DFT results

[r²SCAN+D4] BaZnS2O8 [#148]: lowest optical phonon at the zone centre (negative if imaginary) = 96.51 cm⁻¹, mean electronic relative permittivity = 2.845, long-wavelength refractive index (mean over directions) = 1.687, birefringence (extraordinary less ordinary index) = -0.026
[PET-MAD-S 1.6 (machine-learned potential)] MoCuAl4 [#166] (remark: without LO-TO splitting): top optical phonon = 331 cm⁻¹
[MS-B86bl] SrIr2O6 [#162]: net moment = 0.22 μB per atom
[MS2] Ca4H3F5 [P-43m]: calculated band gap = 5.38 eV
[HSE06] Pb7Ge9 [P3m1]: density of states within about 0.4 eV of the Fermi level = 0.182 states/eV per atom
[PET-OMat-S+D3(BJ) (machine-learned potential)] InSe3 [#1]: volume = 28.2 Å³ per atom
[r²SCAN+D3(BJ)+SOC] 4H-SnS2 [P63mc]: calculated band gap = 1.59 eV [experiment: band gap 2.22 eV (4-layer polytype, optical absorption)]
[WC] ZrPd5 [#65]: volume = 15.4 Å³ per atom
[r²SCAN+D3(BJ)] Hf2TiSe4S2 [#12] (remark: doubtful): mean electron mass = 0.53 electron masses
[PBEsol] AlB2N3 [#156], under 4.5 GPa: volume = 7.3 Å³ per atom
[LDA+U] BaZnO2 [#166]: volume = 20.5 Å³ per atom [experiment: BaZnO2 (P3121): volume 16.84 Å³/atom (diffraction)]
[r²SCAN+SOC] Nb3Ir [Pm-3n], -0.5% biaxial strain in the (001) plane: volume = 17.0 Å³ per atom [experiment: unstrained Nb3Ir (Pm-3n): volume 16.89 Å³/atom (diffraction)]
[rVV10] La2TeSeS [#10]: shear modulus (Hill average) = 10.60 GPa, Young's modulus (Hill average) = 28.38 GPa, highest zone-centre vibration of the computed cell = 209.2 cm⁻¹, energy of mixing from La2Te2S and La2Se2S in the R-3m structure = 2.366 meV/atom, Poisson's ratio (Hill average) = 0.339
[r2SCAN] NbTiSi [#139]: density = 5.936 g/cm³, mean distance to the nearest neighbour = 2.620 Å, lattice constant a = 3.624 Å, lattice constant c = 14.38 Å, mean distance from the Nb site to its 5 nearest neighbours = 2.652 Å
[r2SCAN] ordered ScAl0.5Ga0.5WO6 [#147]: volume = 10.6 Å³ per atom
[PET-MAD-S 1.6 (machine-learned potential)] Cu2In [#63], under 2 GPa: volume = 14.6 Å³ per atom
[PBEsol] calcite-type ScBO3 [#167] (remark: without LO-TO splitting): top optical phonon = 1216 cm⁻¹
[LDA] ordered Hg0.2Zn0.8Te0.8S0.2 [#82]: energy of formation = -0.44 eV per atom
[r²SCAN+SOC] ordered Cd0.4Zn0.6S0.6Te0.4 [#160]: calculated band gap = 0.00 eV
[PET-OMat-S (machine-learned potential)] Ba2Pt2Zn [#71]: volume = 26.8 Å³ per atom
[LDA] ScMoN3 [Ama2]: energy of formation = -1.13 eV per atom
[PBEsol] TlSnI3 [R-3]: lattice constant a = 8.098 Å, lattice constant c = 23.01 Å, density = 5.365 g/cm³, mean distance to the nearest neighbour = 3.182 Å
[HSE06] Zn3GaN4 [#215]: calculated band gap = 0.00 eV
[HSE06] AlYSn2 [#139]: energy of formation = -0.41 eV per atom